Computed values

compound; symmetry; system; method; remark; result; experimental value
TiNBr; No. 166; -3% uniaxial strain along [11-20]; HSE06+D3(BJ); -; "calculated smallest direct gap 2.178 eV; energy relative to the unstrained cell 7.184 meV/atom; uniaxial stress, positive in tension -5.095 GPa"; -
FeGa2S4; P-3m1; -; r²SCAN+rVV10; -; volume 18.6 Å³/atom; volume = 19.91 Å³/atom (diffraction)
ordered Hf₀.₅Ti₀.₅TaGe; No. 99; -; PET-OMAD-S (machine-learned potential); -; volume 17.4 Å³/atom; -
ordered Sc₀.₂₅Ga₀.₂₅Al₀.₅N; No. 65; +2% biaxial strain in the (100) plane; DFT-PBEsol; doubtful: two programs disagree under PBEsol; "mean lattice thermal conductivity at 300 K 9.847 W/(m K); mean lattice thermal conductivity at 300 K with a single isotope of each element 9.879 W/(m K)"; -
CdBe₃S₂Te₂; No. 6; -; hybrid DFT (HSE06); -; volume 20.9 Å³/atom; -
YCoGe; No. 129; -; PET-OMat-S (machine-learned potential); -; highest zone-centre vibration of the computed cell 247.3 cm⁻¹; -
MoN₂; No. 181; -; DFT (r2SCAN); -; "density 3.344 g/cm³; mean distance to the nearest neighbour 1.836 Å; lattice constant a 5.788 Å; lattice constant c 6.365 Å; mean distance from Mo to its 4 nearest neighbours 1.836 Å"; -
TiNb2CN2; P3m1; -; AM05; -; "density of states within about 0.2 eV of the Fermi level 0.642 states/eV per atom; spin polarisation near the Fermi level 0.06 %; largest spin moment on one atom 0.150 μB"; -
BaRhZn₂; No. 166; -; DFT (r2SCAN); -; "density 6.564 g/cm³; mean distance to the nearest neighbour 2.737 Å; lattice constant a 4.352 Å; lattice constant c 17.17 Å; mean distance from the Zn site to its 6 nearest neighbours 2.605 Å"; -
Hg3STe2; Imm2; -; rev-vdW-DF2; -; bulk modulus 40 GPa; -
Sb3Se2; R-3m; -; GAM; -; volume 31.9 Å³/atom; -
V₅Sn; No. 65; -; DFT-PBEsol; -; volume 14.1 Å³/atom; -
Cd₆S₂Se₃Te; No. 156; -; Stillinger-Weber (force field); -; "shear modulus (Hill average) 30.66 GPa; Young's modulus (Hill average) 77.14 GPa; elastic constant C11 94.14 GPa; elastic constant C12 33.33 GPa; elastic constant C13 30.32 GPa; elastic constant C33 102.2 GPa"; -
BaMgAsBr; No. 129; +2% biaxial strain in the (110) plane; DFT (LDA); without LO-TO splitting; highest zone-center phonon frequency 268 cm-1; -
TiCoGe; P-6m2; -; DFT (r2SCAN); -; net magnetic moment 0.28 μB/atom; -
NaLi2BrI2; I4/mmm; at 3 GPa; DFT-PBEsol; -; calculated band gap 4.31 eV; -
powellite (CaMoO₄); -; +1.5% uniaxial strain along [110]; PET-OMAD-S (machine-learned potential); -; volume 12.8 Å³/atom; unstrained CaMoO4 (I41/a): volume = 12.99 Å³/atom (298 K, diffraction)
Mg₄AuIn; No. 97; -; PET-OMat-S (machine-learned potential); -; lowest optical phonon at the zone centre (negative if imaginary) 65.26 cm⁻¹; -
ordered Sr₀.₅Ca₀.₅CuGa; No. 164; -; DFT-PBEsol; without LO-TO splitting; highest zone-center phonon frequency 209 cm-1; -
Al₂Se₅; No. 87; -; DFT (r2SCAN); -; "lattice constant a 7.428 Å; lattice constant c 6.403 Å; density 4.219 g/cm³; mean distance to the nearest neighbour 2.453 Å; mean distance from Se to its 3 nearest neighbours 2.537 Å"; -
SrAl₂GaGe; No. 44; -; DFT-PBEsol; without LO-TO splitting; highest zone-center phonon frequency 326 cm-1; -
Nd₃SiN; No. 221; -; HISS; -; calculated band gap 0.00 eV; -
InGa₅ScP₇; No. 160; -; hybrid DFT (HSE06); -; volume 21.9 Å³/atom; -
LaNbO₄; No. 88; -3% uniaxial strain along [001]; DFT (r2SCAN); -; volume 13.9 Å³/atom; unstrained LaNbO4 (C2/c): volume = 13.95 Å³/atom (diffraction)
AgPdCuSn; I-4m2; -; HSEsol; -; volume 15.8 Å³/atom; -
ScPdNi₄; No. 216; +1.5% uniaxial strain along [110]; hybrid DFT (HSE06); -; "density of states within about 0.2 eV of the Fermi level 0.755 states/eV per atom; energy relative to the unstrained cell 1.658 meV/atom; uniaxial stress, positive in tension 2.879 GPa"; -
Sr2Zn3HgAl4; Amm2; -; DFT (r2SCAN); -; formation energy -0.34 eV/atom; -
Y₂NiP; No. 38; -; DFT-PBEsol; -; bulk modulus 96 GPa; -
BaMg₂Sb₂; No. 139; -; TPSSh; -; calculated smallest direct gap 1.207 eV; -
Bi₃S₃O₂; No. 139; +3% uniaxial strain along [100]; r²SCAN+D3(BJ)-ATM; -; volume 20.8 Å³/atom; unstrained Bi3S3O2 (I4/mmm): volume = 20.31 Å³/atom (diffraction)
Ga₃AlAs₃Bi; No. 160; -; hybrid DFT (HSE06); -; calculated band gap 0.00 eV; -
V5Ni; Cmmm; -; hybrid DFT (HSE06); -; elastic Debye temperature 436.0 K; -